K5BiO4 [Cm]
functional: HSE06
calculated smallest valence-to-conduction band separation at the same k-point: 2.47 eV

barium monoferrite (BaFe$_{2}$S$_{4}$) [I4/m]
functional: r2SCAN+rVV10
magnetization M: 0.00 μ_B/atom

SrLu$_{2}$O$_{2}$F$_{4}$ [P2$_{1}$/c]
functional: r2SCAN+rVV10
heat of formation: -4.21 eV/atom

NaBeN [Pnma]
functional: G0W0 from r2SCAN, before the exciton
calculated fundamental gap from G0W0 without electron–hole interaction: 3.63 eV

Cs$_{2}$CuF$_{6}$ [I4/mmm]
functional: HSE06
calculated smallest valence-to-conduction band separation at the same k-point: 2.15 eV

Mg(CN)$_{2}$ [P-43m]
functional: PBE
magnetization M: 0.00 μ_B/atom

KVO2 [I-42d]
functional: PBE
theoretical density: 3.15 g/cm³
ΔE vs. competing phases: 168 meV per atom
atomisation energy per atom: 5.07 eV/atom
N(E$_{F}$): 0.23 per eV per atom

BaPdF$_{4}$ [I4/mcm]
functional: r2SCAN+rVV10
theoretical density: 5.20 g/cm³
ΔE vs. competing phases: -4 meV per atom
atomisation energy per atom: 4.54 eV/atom
measured: density 5.17 g/cm³ (KBrF4 type, pycnometry)

RbGaO$_{2}$ [Cmce]
functional: r²SCAN
volume per atom: 17.5 Å^3/atom

Mn$_{2}$CrCl$_{6}$ [Pnnm]
functional: r²SCAN
volume per atom: 22.3 Å^3/atom

CeNiGe [P6$_{3}$/mmc]
functional: the Hubbard-I limit (on PBEsol, with multiplets scaled to measurement)
f-ion valence in the Hubbard-I approximation: 3
valence-band-to-f charge-transfer energy in the Hubbard-I approximation: 4.3 eV

WBr2Cl4 [C2/m]
functional: HSEsol
calculated energy band gap: 2.19 eV

Ra$_{2}$SrMoO$_{6}$ [I4/m]
functional: HSE06
calculated smallest valence-to-conduction band separation at the same k-point: 3.53 eV

LiFePt$_{3}$O$_{8}$ [R-3m]
functional: r²SCAN
magnetization M: 0.00 μ_B/atom

Cs2LiYBi2 [Ibam]
functional: HSE06
calculated energy band gap: 1.40 eV

FeF$_{4}$ [R-3]
functional: PBE
heat of formation: -1.92 eV/atom

BaNi$_{4}$O$_{8}$ [P-3m1]
functional: r2SCAN+U
maximum magnetic moment on an individual atom: 1.63 Bohr magnetons
μ_0M_s: 0.00 T
energy of the lowest non-ferromagnetic order relative to the ferromagnetic state: -4 meV per magnetic atom

scheelite-type NaTcO$_{4}$ [I4$_{1}$/a]
functional: DD-r2SCANH with spin-orbit coupling
calculated energy band gap: 5.83 eV

Sr(N3)2 [C2/c]
functional: r2SCAN+rVV10
magnetization M: 0.00 μ_B/atom

double perovskite LiPr$_{2}$RuO$_{6}$
functional: r²SCAN
remark: 4f levels left out
calculated smallest valence-to-conduction band separation at the same k-point: 1.28 eV

CaPbP$_{2}$Se$_{6}$ [Pc]
functional: r2SCAN+rVV10
heat of formation: -0.74 eV/atom

Ca$_{2}$BN$_{2}$Cl [R-3m]
functional: r²SCAN
volume per atom: 17.5 Å^3/atom
measured: Ca2BN2Cl (Pnma): volume 16.94 Å³/atom (diffraction)

Cr2SbAsO6 [R3], transition: Curie
functional: PBE force theorem, mean field
T$_{C}$ (MFA, magnetic force theorem): 575 K

Sr$_{2}$NiWO$_{6}$ [P2], double counting: following, kelvin: 600
functional: PBEsol+DMFT at 600 K
share of the density of states projected onto magnetic ions at the poorer edge of that gap: 6 %

SiB$_{3}$O$_{6}$ [C2]
functional: PBE
calculated energy band gap: 4.57 eV

FeOsCl8 [Immm]
functional: r2SCAN with spin-orbit coupling in second variation
orbital magnetic moment of the most magnetic atom (r2SCAN): 0.039 Bohr magnetons

CsAgO [Cmcm]
functional: r²SCAN
calculated energy band gap: 1.66 eV

MnPdAs [Pnma]
functional: r²SCAN
rigidity modulus: 24 GPa
elastic modulus: 68 GPa

Li3V5O8 [P1]
functional: r2SCAN+U
magnetization M: 0.12 μ_B/atom

NaZrS$_{2}$ [P6$_{3}$/mmc]
functional: r²SCAN
heat of formation: -1.73 eV/atom

LiLaSnP$_{2}$ [Pnma]
functional: r²SCAN
calculated energy band gap: 0.58 eV

Ni2Al [P2/m]
functional: r²SCAN
heat of formation: -0.51 eV/atom